First-principles data

According to HSE06, Ag substituting for Mo in wolframite-type MgMoO4 in P2/c (12.5% Ag) has a calculated widest gap near the Fermi level of 1.060 eV, a calculated gap between filled and empty levels of 0.959 eV, a net spin moment of the cell of 1 μB and a largest spin moment on one atom of 0.516 μB. Measurements on undoped MgMoO4 (C2/m) find a band gap of 4.97 eV (single crystal, optical absorption edge).